orthorhombic BaSi2, at 2 GPa / sX-LDA / calculated E_g^dir 1.040 eV; vs experimental value: BaSi2 (Pnma): smallest direct gap 1.39 eV (film, 500 nm, 295 K, direct absorption edge from photocurrent spectrum)
monoclinic TiZrSr2O6 (C2/m) / PBEsol / heat of formation -3.31 eV atom⁻¹
tetragonal BiLa (P4/mmm) / HSE06 / cell volume per atom 32.1 Å3/atom
CaTl2Bi2 (I4/mmm) / HISS / cell volume per atom 33.5 Å3/atom
rhombohedral GaAg2Ba (R-3m) / vdW-DF-C09 / heat of formation -0.26 eV atom⁻¹
orthorhombic CdV4O10 (Amm2) / PBEsol / magnetization M 0.13 μ_B/atom
β-Zn2P2O7 (C2/m) / r2SCAN / heat of formation -2.23 eV atom⁻¹; vs experimental value: Zn2P2O7 (C2/c): formation enthalpy -2.365 eV/atom (single crystal, 298.15 K)
orthorhombic CoIr2Mo (Ama2), +3% uniaxial strain along [100], other dimensions held / r2SCAN / magnetization M 0.35 μ_B/atom
trigonal TaMoTiC3 (P3m1), at 16 GPa / r2SCAN / cell volume per atom 10.1 Å3/atom
monoclinic C10H6O6 (C2/c), at 3 GPa / optB88-vdW / calculated E_g^dir 2.142 eV
monoclinic Si5Ge3C2 (Cm), at 3 GPa / GFN1-xTB (tight binding) / D(E) averaged from about 0.2 eV below to about 0.2 eV above E_F 0.073 states/eV per atom
tetragonal InCo4Sc5 (P4/mmm) / r2SCAN / elastic stiffness constant C13 60.15 GPa / elastic stiffness constant C33 147.8 GPa / elastic stiffness constant C44 61.27 GPa / highest spin magnetic moment among all atomic sites 1.284 Bohr magnetons / orbital contribution to the magnetic moment of the most magnetic element 0.044 Bohr magnetons / Poisson's ratio (Voigt–Reuss–Hill average) 0.233